First-principles data

Task: estimate the r²SCAN result for monoclinic Sc3Co4Ga2 (C2/m, No. 12).
Answer: net magnetic moment μ 0.55 μB per atom

Q: What does r²SCAN give for rhombohedral CaY(BO3)2 (R-3, No. 148)?
A: The net magnetic moment μ is 0.10 μB per atom.

Q: What does r2SCAN+U give for triclinic Li2SrPuCl8 (P-1, No. 2)?
A: The net magnetic moment μ is 0.33 μB per atom.

Q: What does r2SCAN+U give for orthorhombic NaCaMnO4 (Cmcm, No. 63)?
A: The net magnetic moment μ is 0.00 μB per atom.

Q: What does r2SCAN+U+rVV10 give for triclinic Co3TeI7 (P1, No. 1)?
A: The net magnetic moment μ is 0.00 μB per atom.

Task: estimate the r2SCAN+rVV10 result for monoclinic Ba6TlSb2I3 (C2/m, No. 12).
Answer: net magnetic moment μ 0.00 μB per atom

Task: estimate the r²SCAN result for tetragonal VFeCo (I4mm, No. 107).
Answer: net magnetic moment μ 0.97 μB per atom

Task: estimate the r²SCAN result for monoclinic Na3Ce2PaS6 (C2/m, No. 12).
Answer: net magnetic moment μ 0.33 μB per atom

Q: What does r²SCAN give for tetragonal ScMnRhSi2 (I-4m2, No. 119)?
A: The net magnetic moment μ is 0.00 μB per atom.

Task: estimate the r2SCAN+U+rVV10 result for tetragonal Tl2AgMnCl6 (I4/m, No. 87).
Answer: net magnetic moment μ 0.40 μB per atom

Task: estimate the r2SCAN+rVV10 result for monoclinic Cs4(O2)F3 (C2/c, No. 15).
Answer: net magnetic moment μ 0.11 μB per atom

Task: estimate the r²SCAN result for tetragonal Sr2MnPt4Sn3 (P-4m2, No. 115).
Answer: net magnetic moment μ 0.00 μB per atom

Q: What does r²SCAN give for hexagonal CaMn6GaGe5 (P-6m2, No. 187)?
A: The net magnetic moment μ is 0.00 μB per atom.

Q: What does r²SCAN give for orthorhombic MnPtSi (Pnma, No. 62)?
A: The net magnetic moment μ is 1.17 μB per atom.
When it is measured, the saturation moment per atom is 0.9667 μB (powder, in a saturating field, 1.8 K, SQUID magnetometry).

Q: What does r²SCAN give for triclinic Zr3WMn8 (P1, No. 1)?
A: The net magnetic moment μ is 0.40 μB per atom.

Q: What does r²SCAN give for orthorhombic Ti3Cu4Ga4 (Immm, No. 71)?
A: The net magnetic moment μ is 0.00 μB per atom.

Task: estimate the r²SCAN result for orthorhombic PuCoAl (Amm2, No. 38).
Answer: net magnetic moment μ 0.00 μB per atom

Q: What does r²SCAN give for orthorhombic ScTi2Sn (Cmcm, No. 63)?
A: The net magnetic moment μ is 0.00 μB per atom.

Q: What does r²SCAN give for monoclinic Tl3Mn2ScSe6 (C2/m, No. 12)?
A: The net magnetic moment μ is 0.68 μB per atom.

Q: What does r²SCAN give for Zr12In3Bi (Pmmm)?
A: The net magnetic moment μ is 0.15 μB per atom.

Task: estimate the r²SCAN result for FrEuO2 (P63/mmc).
Answer: net magnetic moment μ 1.50 μB per atom

Q: What does r²SCAN give for tetragonal ScMnRh2 (P4/mmm, No. 123)?
A: The net magnetic moment μ is 1.12 μB per atom.

Task: estimate the r²SCAN result for rhombohedral AgMn3Sn2S8 (R3m, No. 160).
Answer: net magnetic moment μ 0.00 μB per atom

Task: estimate the r²SCAN result for Sc6TiSe8 (Fm-3m).
Answer: net magnetic moment μ 0.00 μB per atom

Task: estimate the r²SCAN result for Sc3Al3C (Fd-3m).
Answer: net magnetic moment μ 0.00 μB per atom

Task: estimate the r2SCAN+U result for orthorhombic MgNiPdO4 (Imma, No. 74).
Answer: net magnetic moment μ 0.00 μB per atom

Task: estimate the r²SCAN result for tetragonal TiPdAg2 (P4mm, No. 99).
Answer: net magnetic moment μ 0.00 μB per atom

Q: What does r²SCAN give for UCo3B2 (P6/mmm)?
A: The net magnetic moment μ is 0.27 μB per atom.

Q: What does r2SCAN+U give for orthorhombic Sr2Mo2O5N (Pmmm, No. 47)?
A: The net magnetic moment μ is 0.00 μB per atom.

Q: What does r2SCAN+U give for monoclinic ZnCrSnF6 (Cc, No. 9)?
A: The net magnetic moment μ is 0.44 μB per atom.

Q: What does r2SCAN+rVV10 give for orthorhombic TlPdPuSe3 (Cmcm, No. 63)?
A: The net magnetic moment μ is 0.00 μB per atom.

Q: What does r2SCAN+U give for tetragonal MnGe2O6 (P4_2/mnm, No. 136)?
A: The net magnetic moment μ is 0.33 μB per atom.